DFT results

compound	space group	case	theory	volume per atom [Å³/atom]	experimental value
AsSbSeTe2	C2, monoclinic	-	PBEsol	28.2	-
CoNiAl2	Pmma	+2% biaxial strain in the (010) plane	PBEsol	11.8	-
La2Pt2SiGe3	Amm2	+1.5% uniaxial strain along [001]	r2SCAN	20.9	-
HfPdAuAl	F-43m, cubic	-	PBEsol	16.8	-
monoclinic BaBiO3	C2/m, monoclinic	uniaxial strain ∥ [001]: +3%	MACE-MPA-0 (machine-learned potential)	17.4	unstrained BaBiO3 (C2/m): volume 16.51 Å³/atom (diffraction)
Ba5P2OSe	P4/mmm, tetragonal	-	WC	32.9	-
Ni3AgSn2Sb	Cm	at 8 GPa	PBEsol	15.9	-
C10H6Te2	P-1, triclinic	-	PET-OMAD-S+D3(BJ) (machine-learned potential)	11.6	volume 13.11 Å³/atom (298 K, diffraction)